First-principles data

TiMg₂GeO₆ (space group R3, rhombohedral), -1.6% (0001) biaxial strain; PBE; hole mass (harmonic mean over directions) 1.473 m_e; energy relative to the unstrained cell 7.053 meV/atom; mean in-plane stress, positive in tension -6.644 GPa
VHfO₄ (space group Pc, monoclinic); SevenNet-0 (machine-learned potential); volume 11.0 Å³/atom
Al₅P₂As₂Sb (space group R3m, rhombohedral); LDA; volume 22.5 Å³/atom
Ti₂La₂O₅Se (space group P4/mmm, tetragonal); PBEsol; volume 14.1 Å³/atom
Pb4CGe3 (space group Amm2); LDA; elastic Debye temperature 194.6 K
Mo₂Sn₂Se₃Te₅ (space group P3m1, trigonal); MS2; calculated band gap 0.00 eV
Co2GeSi (space group P4/mmm); SevenNet-l3i5 (machine-learned potential) (remark: doubtful: it relaxed to a cell whose proportions differ from the given one's by over 8%); volume 11.5 Å³/atom
MnSe (space group R3̄m, rhombohedral); PET-OMat-S (machine-learned potential); volume 19.9 Å³/atom [measured: MnSe (P63mc): volume 24.70 Å³/atom (diffraction)]